Calculated properties

Calculations on Sr2AlBiO6 (strontium aluminum bismuth oxide) [Fm-3m] with DFT (PBE) (remark: doubtful: the gap is so narrow that the bands may be crossed or inverted) yield a calculated band gap Eg of 0.1 eV.
Calculations on GaAl3O6 (gallium aluminum oxide) [R32] with PBE+D3(BJ) (remark: doubtful: it includes the strain energy of another functional's geometry) yield an energy relative to the R3 ordering of 8.745 meV atom⁻¹.
Calculations on corderoite (Hg3S2Cl2) (under 4 GPa) with r2SCAN meta-GGA (remark: without LO-TO splitting) yield a maximum zone-center phonon frequency (no LO-TO splitting) of 316 cm⁻¹.
With DFT (PBEsol), we obtain for W3GaC (tungsten gallium carbide) [Pm-3m] (in the Mn3GaC lattice) a mean nearest-neighbor separation of 2.037 Å and a mean distance between the tungsten site and the 2 closest atoms of 1.881 Å.
Calculations on TaSiC2 [P63mc] with PET-OMAD-S (machine-learned potential) yield a G_Hill of 89.53 GPa, an E_VRH of 234.2 GPa, an elastic stiffness c11 of 359.8 GPa, an elastic stiffness c12 of 111.8 GPa, an elastic stiffness c13 of 130.9 GPa and an elastic stiffness c33 of 366.0 GPa.
With DFT (PBE), we obtain for a 2D sheet of GaInSe3 (gallium indium selenide) an electron affinity of 5.9 eV.
Calculations on InGaS3 (indium gallium sulfide) [R3c] with DFT (PBEsol) (remark: without LO-TO splitting) yield a maximum zone-center phonon frequency (no LO-TO splitting) of 347 cm⁻¹.
With DFT-LDA, we obtain for NiO (nickel oxide) [Pmn21] (in the SnO lattice) a total magnetic moment per atom of 0.0 μB per atom.
With HSE06@PBE, we obtain for 3C-GeC (-0.75% (110) biaxial strain) a calculated minimum vertical band gap of 4.675 eV.
With PBE+D3(BJ), we obtain for ReMoS2Te2 [P3m1] a formation enthalpy of -0.3 eV/atom.
Calculations on PdMg [P4/mmm] with PET-OMAD-S (machine-learned potential) yield an elastic stiffness c44 of 65.43 GPa, a VRH Poisson's ratio of 0.331, an isotropic aggregate VP of 4.616 km/s, a transverse sound velocity vt of the polycrystalline aggregate of 2.321 km/s and a θD from elastic constants of 310.5 K.
With PET-OMat-S (machine-learned potential), we obtain for PdIr3GeSi3 [Pm] a G_Hill of 76.29 GPa, an E_VRH of 200.7 GPa, a VRH Poisson's ratio of 0.315, an isotropic aggregate VP of 4.943 km/s, a transverse sound velocity vt of the polycrystalline aggregate of 2.568 km/s and a θD from elastic constants of 346.4 K.
With RPBE+D3, we obtain for AuSbSe2 [C2/m] a total density of states (TDOS) at EF of 0.244 states/eV per atom.
Calculations on a 2D sheet of AsSbSeTe2 with RPBE+D3 yield a VBM depth below vacuum of 4.8 eV.
With revPBE, we obtain for 2H-WSe2 [P63/mmc] (-1.5% biaxial strain in the (0001) plane) a calculated minimum vertical band gap of 1.798 eV. As measured, unstrained WSe2 (P63/mmc) has a smallest direct gap of 1.62 eV (300 K, piezoreflectance).
Calculations on AlIn2BN4 [Pm] with DFT-LDA yield a calculated band gap Eg of 0.7 eV.
With DFT (PBEsol), we obtain for FeNi3 [Cmmm] (on the lattice of PdNi3) a total magnetic moment per atom of 1.2 μB per atom. Experimentally, unstrained FeNi3 (Cu3Au type, Pm-3m) has a saturation moment per atom of 1.2 μB (ordered, approximate).
Calculations on AgBiF4 (silver bismuth fluoride) [R-3m] with DFT-LDA (remark: doubtful) yield a directional harmonic mean hole mass ⟨1/mh*⟩⁻¹ of 3.098 m0.
With r2SCAN meta-GGA, we obtain for YGaAl2N4 [Pm] (on the lattice of InGaAl2N4) a CBM effective mass of 0.30 m0.
Calculations on the Bi-Pb compound Bi3Pb [Cm] with WC yield a calculated band gap Eg of 0.0 eV.
With PET-OMat-S (machine-learned potential), we obtain for the Mn-Au compound MnAu2 [I4/mmm] (remark: without LO-TO splitting) a maximum zone-center phonon frequency (no LO-TO splitting) of 170 cm⁻¹.
Calculations on MnSi [P63/mmc] (started as NiAs type) with r2SCAN meta-GGA (remark: doubtful: it includes the strain energy of another functional's geometry) yield a formation enthalpy of -0.1 eV/atom. When MnSi (P213) is measured, the formation enthalpy is -60.2 kJ/mol.
Calculations on NiCdPCl [I-4m2] (in the MgNiPCl lattice) with DFT (PBE) yield an electronic density of states near the Fermi level (within about 0.2 eV) of 0.632 states/eV per atom.
Calculations on B1 KBr (under 2 GPa) with GW (G₀W₀@PBE) yield a calculated minimum vertical band gap of 7.253 eV. In the lab, KBr (Fm-3m) at ambient pressure shows a band gap of 7.4 eV.